Simulation summary

compound & symmetry & measured & theory & r2SCAN+SOC band gap [eV] \\
\hline
C10H5BrO3 & P-1 & - & r2SCAN+SOC & 2.67 \\
RbAl(SO4)2 & C2/m & - & r2SCAN+SOC & 6.55 \\
C$_{19}$H$_{14}$O$_2$S$_3$ & P$\bar{1}$ & - & r2SCAN+SOC & 2.11 \\
C$_8$H$_6$ClI & P1 & - & r2SCAN+SOC & 2.89 \\
Cs$_2$TeO$_2$F$_4$ & C2/m & - & r2SCAN+SOC & 3.93 \\
TiPdPb & F$\bar{4}$3m & - & r2SCAN+SOC & 0.42 \\
PbHg2F8 & I-42m & - & r2SCAN+SOC & 0.63 \\
Cs2LiGeCl5 & Cmc21 & - & r2SCAN+SOC & 3.15 \\
C$_{15}$H$_{18}$Cl$_2$O$_3$ & P$\bar{1}$ & - & r2SCAN+SOC & 4.32 \\
lead(II) oxide & Aem2 & PbO (P4/nmm): band gap 1.94 eV (300 K, optical absorption) & r2SCAN+SOC & 1.91 \\
Pb3Zn3(TeO6)(PO4)2 & P321 & band gap 4.9 eV (trigonal) & r2SCAN+SOC & 3.56 \\
C$_5$H$_8$S$_2$ & P2$_1$/c & - & r2SCAN+SOC & 3.84 \\
KSb5S8 & Pc & optical gap 1.82 eV (crystalline) & r2SCAN+SOC & 1.71 \\
SrCaTi$_2$Ge$_2$O$_{10}$ & P2$_1$ & - & r2SCAN+SOC & 3.31 \\
Sb$_4$O$_7$ & P$\bar{1}$ & - & r2SCAN+SOC & 3.02 \\
C$_2$H$_8$N$_6$O$_2$ & Pna2$_1$ & - & r2SCAN+SOC & 5.63 \\
K$_2$Pb$_2$S$_3$ & I2$_1$3 & - & r2SCAN+SOC & 1.22 \\
ThV$_4$O$_{12}$ & I4$_1$/acd & - & r2SCAN+SOC & 3.11 \\
C$_4$H$_{18}$N$_2$O$_9$P$_2$Zn & P$\bar{1}$ & - & r2SCAN+SOC & 5.55 \\
BaHg$_2$(BO$_3$)$_2$ & P$\bar{1}$ & - & r2SCAN+SOC & 1.75 \\
C$_8$H$_{18}$N$_2$O$_4$ & P$\bar{1}$ & - & r2SCAN+SOC & 5.47 \\
Sc3O4I & Cmcm & - & r2SCAN+SOC & 3.62 \\
Li$_3$ScI$_6$ & C2 & - & r2SCAN+SOC & 2.26 \\
zinc diphosphide & Pna2$_1$ & ZnP2 (β): band gap 1.6 eV (single crystal, direct, forbidden transition, E perpendicular to c, optical absorption) & r2SCAN+SOC & 1.65 \\
Cs$_2$Li$_3$I$_5$ & C2/m & - & r2SCAN+SOC & 4.39 \\
BaLaScO$_4$ & I4mm & - & r2SCAN+SOC & 3.38 \\
Na2Mg2FeH8 & Pbam & - & r2SCAN+SOC & 2.35 \\
P$_4$N$_4$F$_8$ & P2$_1$/c & - & r2SCAN+SOC & 6.10 \\
Ag2 K3 Rb1 Sb2 & Pm & - & r2SCAN+SOC & 1.40 \\
Ag$_3$Al$_2$F$_9$ & R$\bar{3}$c & - & r2SCAN+SOC & 2.76 \\
KHgTlSe & F$\bar{4}$3m & - & r2SCAN+SOC & 1.06 \\
phase III sodium sulfate & - & - & r2SCAN+SOC & 5.97 \\